Computed values

In experiments on Cu2ZnSnS4 (I-4), the volume is 20.02 Å³/atom (293 K, diffraction). Within HSE06, Cu$_{2}$ZnSnS$_{4}$ (I-4, #82) is found to have a V/N of 20.2 Å³ per atom.
TbB$_{2}$C$_{2}$ (P4/mbm, #127) was studied in PBE, where its modulus of elasticity in shear equals 126.9 GPa and its modulus of elasticity in tension equals 308 GPa.
LiSrVO$_{4}$ (I-4, #82) was studied in r2SCAN+rVV10, where its ΔE$_{f}$ equals -2.90 eV atom⁻¹.
K3W2Mo2O12 (P4/mmm) was studied in r2SCAN, where its magnetic moment equals 0.00 μB per atom.
Within r2SCAN, Na$_{2}$OsSbO$_{6}$ (C2/m, #12) is found to have a ρ of 6.71 g/cm³, an energy relative to competing phases of 85 meV per atom and an atomisation energy per atom of 4.52 eV atom⁻¹.
Li2Sn3O7 (C2/m) was studied in r2SCAN+rVV10, where its calculated smallest direct band-gap energy E$_{g}$,dir equals 3.05 eV.
Na$_{11}$Bi$_{9}$ (I4/m, #87) was studied in r2SCAN, where its ρ equals 6.23 g/cm³, its energy relative to competing phases equals 29 meV per atom, its atomisation energy per atom equals 2.00 eV atom⁻¹ and its Fermi-level density of states equals 0.31 per eV per atom.
ordered Cs$_{0.5}$Li$_{0.5}$F (Fd-3m, #227) was studied in r2SCAN, where its calculated band gap equals 6.91 eV.
Rb2MnS2 (Ibam) was studied in r2SCAN, where its ρ equals 3.27 g/cm³, its energy relative to competing phases equals -41 meV per atom and its atomisation energy per atom equals 3.46 eV atom⁻¹.
In experiments on Hg3Te2I2 (monoclinic, C2/c), the band gap is 2.1 eV. Within HSE06, Hg$_{3}$Te$_{2}$I$_{2}$ (I2$_{1}$3, #199) is found to have a calculated band gap of 2.42 eV.
U3VSb5 (P63/mcm) was studied in r2SCAN+rVV10, where its maximum local moment m$_{max}$ equals 2.45 μ_B, its net magnetization equals 0.51 T, its absolute value of the spin polarization at E$_{F}$ equals 68 % and its energy by which FM order is favored over the best competing order equals 9 meV per magnetic atom.
Within PBE, ordered Cs$_{1.5}$K$_{1.5}$As (P3m1, #156) is found to have a calculated band gap of 0.00 eV.
Within r2SCAN, Ti$_{3}$SnB$_{4}$ (P-6m2, #187) is found to have a magnetic moment of 0.00 μB per atom.
BeAl$_{2}$C$_{2}$ (Pnma, #62) (compare: mixture) was studied in RPBE against the same mixture, where its RPBE formation energy with respect to the mixture of competing phases equals 31 meV per atom.
Experimentally, Pt2Al (Pmma) has a formation enthalpy of -0.9121 eV/atom (quoted from the de Boer 1988 and Pretorius 1991 compilations). Within PBE, Pt$_{2}$Al (Fm-3m, #225) is found to have a ΔE$_{f}$ of -0.80 eV atom⁻¹.
NaCuFe$_{2}$Se$_{4}$ (P2$_{1}$, #4) was studied in r2SCAN, where its ΔE$_{f}$ equals -0.54 eV atom⁻¹.
ScNiIrSi3 (I4/mmm) was studied in r2SCAN, where its magnetic moment equals 0.00 μB per atom.
Measurements on LaCoO3 (C2/c) find a volume of 11.11 Å³/atom (diffraction). Within r2SCAN+U, LaCoO$_{3}$ (Pm-3m, #221) is found to have a V/N of 11.4 Å³ per atom.
Sc2Hf5O13 (P1) was studied in r2SCAN, where its ion-clamped dielectric constant equals 4.61, its min ω$_{opt}$(Γ) equals 94 cm⁻¹ and its highest Γ-point phonon frequency including LO–TO splitting equals 753 cm⁻¹.
Pd$_{5}$Ag$_{2}$ZnSn$_{2}$ (C2/m, #12) was studied in r2SCAN, where its modulus of elasticity in shear equals 25 GPa and its modulus of elasticity in tension equals 71 GPa.
Within r2SCAN, YPdZn$_{2}$ (Pmmn, #59) is found to have a calculated band gap of 0.00 eV.
Within r2SCAN, FePdO$_{4}$ (Cmmm, #65) is found to have a ΔE$_{f}$ of -0.90 eV atom⁻¹.
Within PBE, ScCuB$_{4}$ (Cmmm, #65) is found to have a V/N of 9.2 Å³ per atom.
TlTaO$_{4}$ (I4$_{1}$/a, #88) was studied in HSE06, where its calculated band gap equals 3.18 eV.
Within G0W0 with spin-orbit coupling, LuSF (P63/mmc) is found to have a calculated band gap of 4.27 eV.
Within rev-vdW-DF2, TiSBr (F-43m) is found to have a ρ of 4.10 g/cm³ and a Fermi-level density of states of 0.22 per eV per atom.
Within r2SCAN+rVV10, NiMnO$_{3}$ (P2$_{1}$2$_{1}$2$_{1}$, #19) is found to have a ρ of 5.98 g/cm³, an energy relative to competing phases of 160 meV per atom and an atomisation energy per atom of 5.03 eV atom⁻¹.
Within r2SCAN+rVV10, Hg$_{3}$AlAsTe$_{3}$ (R3m, #160) is found to have a calculated band gap of 0.19 eV.
(C$_{6}$O$_{2}$Cl$_{4}$)(Cl$_{2}$) (C2/m, #12) was studied in r2SCAN+D4, where its ρ equals 1.95 g/cm³ and its energy relative to competing phases equals 232 meV per atom.
RaMnFe$_{2}$O$_{6}$ (Cm, #8) was studied in r2SCAN, where its ΔE$_{f}$ equals -2.04 eV atom⁻¹.
Within r2SCAN, LuZrHgGa$_{2}$ (Cmmm, #65) is found to have a ΔE$_{f}$ of -0.55 eV atom⁻¹.
SrLaVTcO6 (P21) was studied in r2SCAN, where its magnetic moment equals 0.10 μB per atom.